Calculated properties

Crystal & Symmetry & Case & measured & Functional & Remark & Result \\
\hline
La$_3$AgGeS$_7$ & P6$_3$ & - & - & r²SCAN & - & magnetic moment 0.00 μB per atom \\
SrPtS & Pnma & gap: HSE06, wavelength: 589, thickness: 500 & - & r2SCAN+rVV10 with independent particles and HSE06's gap, at long wavelengths & - & long-wave refractive index by independent particles 3.20; long-wave birefringence by independent particles 0.643 \\
AlOI & Pmmn & - & - & r2SCAN+rVV10 & - & density 4.93 g/cm³; energy above competing phases 201 meV/atom; cohesive energy 4.68 eV/atom \\
LiRhAl$_2$ & Fm-3m & - & - & r²SCAN & - & share of sunlight that a flat surface absorbs 29 %; plasmonic quality −ε1/ε2 at 633 nm 2.08; reflectance at 633 nm 75 %; transmittance of daylight through a film 10 nm thick 61 %; contrast of the reflectance between polarisations at 633 nm 0 points; ratio of the second-greatest to the greatest of the three principal plasma energies 1 \\
K2HfB6O12 & R-3 & - & - & r²SCAN & - & volume 12.1 Å³ per atom \\
AlF3 & Fd-3m & - & - & r2SCAN+rVV10 & without LO-TO splitting & highest zone-center phonon 654 cm⁻¹ \\
Ca$_2$MgAsN & Ima2 & - & - & r²SCAN & - & static dielectric constant 21.6 \\
NbC & P6$_3$/mmc & - & - & r2SCAN, for the best-conducting or the mean polarisation & - & energy of the lowest plasmon for the best-conducting or the mean polarisation 2.27 eV \\
Pt3Ga2Al3Si & Imm2 & wavelength: 532, thickness: 10 & - & PBEsol, from the optical spectrum & - & plasma energy of the free electrons 6.79 eV \\
Cu$_2$ZrBr$_6$ & Cm & - & - & r2SCAN+rVV10 with independent particles and HSE06's gap, at long wavelengths & - & long-wave birefringence by independent particles 0.196; long-wave refractive index by independent particles 2.16 \\
RbHS & P4/nmm & - & - & r²SCAN & - & magnetic moment 0.00 μB per atom \\
Ca$_2$In$_5$Si & P4/mmm & - & - & r²SCAN & - & density 5.79 g/cm³; energy above competing phases 157 meV/atom; cohesive energy 2.89 eV/atom; states at Fermi level 0.51 per eV per atom \\
Tl$_2$FeGaSe$_4$ & P-4m2 & - & - & r2SCAN+rVV10 & or more & hole mass in the heaviest direction 50 mₑ \\
Lu$_2$GeS$_4$ & C2/m & - & - & r2SCAN+rVV10 & - & strongest infrared line 163 cm⁻¹; strength of the strongest infrared line 1179 km/mol per formula unit; strength per volume of all the infrared lines 29.33 km/mol per Å³; highest vibration at Γ, without the longitudinal shift 305 cm⁻¹ \\
NaVO3 & Pc & - & - & a fit to the RPA's screening (on r2SCAN's bands) & - & inverse range of the screening 1.33 Å⁻¹ \\
CaMg$_3$Hg$_4$ & Im-3m & - & - & GGA-PBEsol & - & phonon-limited resistivity at 300 K 12.8 μΩ cm \\
Cs$_2$ZnSb$_4$ & I-42d & - & - & GGA-PBE & - & formation energy -0.27 eV per atom \\
Mg$_3$Rh$_3$Pb & R-3m & - & - & r²SCAN & - & phonon-limited resistivity at 300 K 8.8 μΩ cm \\
Heusler Ru$_2$TiAl & - & - & - & linear response in PBEsol & - & electron-phonon coupling λ 0.49 \\
ZnGeO3 & Pmma & - & - & r²SCAN & - & formation energy -1.69 eV per atom \\
Zn(NH$_3$)CN$_2$ & Fdd2 & - & - & r2SCAN+rVV10 & - & density 2.42 g/cm³; energy above competing phases 24 meV/atom; cohesive energy 4.11 eV/atom \\
NaCu$_3$Se$_2$ & C2/m & temperature: 300, doping: 18 & - & r²SCAN & - & complexity factor with 10¹⁸ electrons per cm³ at 300 K 0.90; ratio of the best axis's peak power factor with electrons at 300 K to the worst axis's at that doping 4.7; complexity factor with 10¹⁸ holes per cm³ at 300 K 4.1; ratio of the best axis's peak power factor with holes at 300 K to the worst axis's at that doping 18.3; two-signed Seebeck coefficient at 300 K 0 μV/K \\
ScPO$_4$ & Cmcm & - & ScPO4 (I41/amd): volume 10.43 Å³/atom (diffraction) & r²SCAN & - & volume 11.8 Å³ per atom \\
MoAsTeSe & P-3m1 & - & - & HSE & - & calculated least direct gap 1.54 eV \\
Pr2MgCu2Ag4 & C2/m & - & - & a learned potential, quasi-harmonic to first order, on a structure that the potential relaxed and DFT didn't & - & mean linear thermal expansion at 300 K by a learned potential 17.8 10⁻⁶/K; mean linear thermal expansion from 300 to 1000 K by a learned potential 18.2 10⁻⁶/K; mean Grüneisen parameter at 300 K by a learned potential 2.01; thermal pressure coefficient at 300 K by a learned potential 4.16 MPa/K \\
Li$_2$HfN$_2$ & P-3m1 & temperature: 300 & - & Boltzmann equation in PET-MAD, on a structure that the potential relaxed and DFT didn't & - & share of the lattice thermal conductivity that is tunnelling between modes at 300 K by the Boltzmann equation in a learned potential 2 %; share of the heat-carrying phonons' scattering that is by four-phonon collisions at 300 K by the Boltzmann equation in a learned potential 7 %; free path beyond which half of the heat is carried at 300 K by the Boltzmann equation in a learned potential 36.1 nm \\
Ag2CuAuI4 & I-4 & - & - & r2SCAN+rVV10 & - & magnetic moment 0.00 μB per atom \\
Lu$_4$GeC$_2$Sb & P-6m2 & - & - & r2SCAN+rVV10 & - & spin polarisation of the current, negative for the minority spin 0.0 %; root-mean-square Fermi velocity 9.19 10⁵ m/s; lowest plasma frequency of any direction 0.56 eV; resistivity times mean free path 20.1 10⁻¹⁶ Ω m²; resistivity times mean free path, along the best axis 13.5 10⁻¹⁶ Ω m²; highest plasma frequency of any direction 5.92 eV \\
MoN$_2$ & P6$_3$/mmc & - & - & the RPA on formation and cohesion (on PBEsol's orbitals) & - & formation energy by the RPA -0.19 eV per atom; cohesive energy by the RPA 5.54 eV per atom \\
Cd$_2$ZnTeO$_6$ & P2$_1$/c & - & - & r2SCAN+rVV10 & - & static dielectric constant 17.6 \\
PbO & R3m & - & PbO (phase not stated): band gap 2.0 eV & HSE & - & calculated band gap 1.31 eV \\
PrPd5Al2 & I4/mmm & - & - & r²SCAN & - & formation energy -0.90 eV per atom \\